At the SCAN+rVV10 level, MgGaAlSe2STe (P1) shows an atomic volume of 25.9 Å³/atom.
At the HSE06 level, Sr4As3PF4 (Cm) shows an atomic volume of 20.5 Å³/atom.
At the LDA level, HfSb (P213) shows an atomic volume of 21.1 Å³/atom.
At the r2SCAN level, ordered Sn0.25Ge0.75 (R3m) shows an atomic volume of 25.9 Å³/atom.
According to r2SCAN+SOC, Hf2CuGe2 (C2/m) has an atomic volume of 16.7 Å³/atom.
Experiment gives MnSe2O5 (Pbcn) a volume of 14.21 Å³/atom (diffraction). At the MACE-MPA-0 (machine-learned potential) level, MnSe2O5 (C2/c) shows an atomic volume of 15.0 Å³/atom.
At the PBEsol level, Ti3Zn2Ga (Cmmm) shows an atomic volume of 14.9 Å³/atom.
According to PBEsol, Zn3SnSi2O9 (C2) has an atomic volume of 14.2 Å³/atom.